First-principles data

formula, symmetry, case, measured, functional, remark, result
CdSnO₃, "R3̄c, #167", +2% biaxial strain in the (0001) plane, unstrained CdSnO3 (Pnma): optical gap 3.0 eV (at an unstated temperature), DD-r²SCANH, -, "calculated direct gap E_g,dir 2.700 eV; median of the energy distribution of optical transitions 9.956 eV"
C10H10Br4, P21/c, at 6 GPa, -, HISS, -, "calculated direct gap E_g,dir 3.989 eV"
Y₂S₃, "P2₁/m, #11", -, "Y2S3 (monoclinic, P21/m): band gap 2.58 eV", DD-r²SCANH, -, "calculated direct gap E_g,dir 2.820 eV"
MgB₄, "Pnma, #62", "+3.6% biaxial strain in the (001) plane, other dimensions held", -, PBEsol+D3(BJ), -, "calculated direct gap E_g,dir 0.511 eV"
rhombohedral InSe, -, -, smallest direct gap 1.35 eV (rhombohedral), HSE06+D3(BJ), -, "calculated direct gap E_g,dir 1.161 eV"
RbCl₂, "I4/mmm, #139", -, -, AM05, -, "calculated direct gap E_g,dir 2.465 eV"
Cs₂SiF₆, "Fm3̄m, #225", -, -, evGW0@PBEsol, -, "calculated direct gap E_g,dir 11.46 eV"
Sn2As2Se5, P-3m1, +3% shear strain between [1-100] and [0001], -, LDA, -, "calculated direct gap E_g,dir 0.411 eV"
AgC4P3, Ima2, -, -, rev-vdW-DF2, doubtful: the gap is so narrow that the bands may be crossed or inverted, "calculated direct gap E_g,dir 0.071 eV"
Be₂SSe, "I4̄2d, #122", -, -, r2SCAN, -, "calculated direct gap E_g,dir 3.279 eV"
Si₃GeC₂, "Cmc2₁, #36", +0.5% uniaxial strain along [100], -, HSE06, -, "calculated direct gap E_g,dir 2.200 eV; hole effective mass m_h* harmonically averaged over directions 0.618 m₀; strain energy 0.328 meV atom⁻¹; σ_uniaxial (tensile > 0) 1.645 GPa"
Ge₂Sn₄Se₅Te, "P3m1, #156", +1.5% shear strain between [1-100] and [11-20], -, r2SCAN, -, "calculated direct gap E_g,dir 0.336 eV"